Simulation summary

(100)-oriented WTi surface (No. 11), film 8.2 angstroms in thickness by DFT-PBE → DOS near E_F (about ±0.2 eV) 1.261 states/eV per atom
MgTe (Cmc21), neutral Te interstitial, under +1.5% of biaxial strain in the (10-10) plane, 32-atom cell by DFT-PBE → greatest distance moved by any host atom 1.489 Å
AlScN2 (No. 12) by RPBE → computed E_g 0.88 eV
(010)-oriented Zr5HfN6 surface (No. 12), film 9.6 angstroms in thickness by DFT-PBEsol → surface energy 2.78 J m⁻²
(11-20)-oriented lonsdaleite Si surface, 7.7 Å film with H-terminated surfaces by DFT (r2SCAN) → EA 3.12 eV
CaCN2 (No. 166), Ga dopant on a C site, sublattice concentration 1/8 by DFT (r2SCAN) → net spin magnetic moment per cell 0.937 μ_B, highest spin magnetic moment among all atomic sites 0.215 μ_B
Ti2HfZrN4 (No. 12) by DFT-PBEsol → mean Ti–neighbor distance (6 nearest neighbors) 2.152 Å, mean Hf–neighbor distance (6 nearest neighbors) 2.210 Å
Ge3Si3N8 (R3), neutral Si vacancy, 28-atom cell by DFT-PBEsol → average outward relaxation of the first-neighbor shell around the defect 0.143 Å, greatest distance moved by any host atom 0.280 Å
(100)-oriented TlCu2Se2 surface (No. 139), film 3.8 angstroms in thickness by DFT (r2SCAN) → electron work function 5.15 eV
roquesite (InCuS2), (110) surface, film 3.9 angstroms in thickness by DFT (r2SCAN) → surface energy 0.44 J m⁻²
Au2CuSn3 (P-31m), Ga substituting for Au (site 1 of 3), 8.33% Ga by DFT-PBE → DOS near E_F (about ±0.4 eV) 0.383 states/eV per atom
AlGaSb2 (No. 156), neutral Ga vacancy (site 2 of 3), 36 atoms per supercell by DFT-PBEsol → average outward relaxation of the first-neighbor shell around the defect -0.362 Å, greatest distance moved by any host atom 0.400 Å
Ge2HfSiN4O2 (P1) by DFT-PBE → D_calc 4.788 g/cc, mean nearest-neighbour (NN) spacing 1.777 Å, unit cell dimension a 5.235 Å, lattice parameter b 5.736 Å, lattice constant c 5.744 Å, mean Si–neighbor distance (4 nearest neighbors) 1.723 Å
(0001)-oriented 4H-Ge surface, 20.0 Å film with H-terminated surfaces by HSEsol → computed minimum direct band gap 0.584 eV
(010)-oriented monoclinic HfO2 surface, film 7.7 angstroms in thickness by HSE06@PBE → computed minimum direct band gap 3.350 eV [experiment: bulk HfO2 (monoclinic, P21/c): smallest direct gap 5.61 eV (powder, 300 K, diffuse reflectance)]
In2TeSe, two-dimensional (2D) nanosheet by DFT-PBE (remark: doubtful) → ionization potential 5.56 eV
W2S3Se (No. 10), two-dimensional (2D) nanosheet, 4 layers thick by rev-vdW-DF2 → EA 4.03 eV
(010)-oriented GaAu surface (No. 62), film 7.5 angstroms in thickness by DFT (r2SCAN) (remark: doubtful) → DOS near E_F (about ±0.2 eV) 0.380 states/eV per atom
(010)-oriented alpha-SnS surface, film 4.0 angstroms in thickness by optB86b-vdW → ionization potential 5.20 eV [experiment: SnS (Pnma): ionisation energy 4.71 eV (single crystal, 300 K, XPS)]
SnNiAu (No. 139) by DFT (LDA) → DOS near E_F (about ±0.2 eV) 0.674 states/eV per atom
PtIrMo4Nb2 (No. 6), neutral Mo antisite on the Nb site (site 2 of 2), 32 atoms per supercell by DFT (LDA) → DOS near E_F (about ±0.4 eV) 1.019 states/eV per atom
Sn2SiS4 (P21/c), Au substituting for Sn (3-fold site), 1 in 8 by rev-vdW-DF2 → substitutional energy 2.36 eV
Ga2In2AsSb3 (No. 160), Zn dopant on an In site (site 2 of 2), sublattice concentration 1/8 by DFT-PBE → DOS near E_F (about ±0.4 eV) 0.139 states/eV per atom
AlCoO3 (No. 148), Ga dopant on an Al site, sublattice concentration 1/8 by optB88-vdW (remark: doubtful: it includes the strain energy of another functional's geometry) → substitutional energy 3.37 eV
(11-20)-oriented Hf3N2 surface (No. 160), film 6.4 angstroms in thickness by DFT-PBE → computed E_g 0.00 eV
(100)-oriented IrWO4 surface (No. 65), film 13.1 angstroms in thickness by DFT (r2SCAN) → DOS near E_F (about ±0.2 eV) 0.440 states/eV per atom
PtSnS3Se (No. 46), neutral S antisite on the Pt site, pure-element reservoirs, 24-atom supercell by DFT (r2SCAN) → E_form 3.16 eV
(0001)-oriented t-Te surface, film 6.0 angstroms in thickness by DFT-PBE → mean nearest-neighbour (NN) spacing 3.100 Å, slab thickness between the outermost nuclei 3.361 Å, shortest interatomic contact 3.100 Å
GeBiSbSe4 (No. 160), two-dimensional (2D) nanosheet, 2 layers thick by rev-vdW-DF2 (remark: doubtful) → electron work function 5.89 eV
HgKAs (No. 194) by DFT (r2SCAN) → unit cell dimension a 4.559 Å, lattice constant c 9.954 Å, D_calc 5.830 g/cc, mean nearest-neighbour (NN) spacing 2.962 Å, shortest interatomic contact 2.632 Å [experiment: a = 4.506, c = 9.976 Å (diffraction)]
Zn3Pb2SiCl18, sheet by DFT (LDA) → ionization potential 7.78 eV
(100)-oriented NiPtSi2 surface (No. 31), film 7.0 angstroms in thickness by DFT-PBEsol → DOS near E_F (about ±0.2 eV) 0.409 states/eV per atom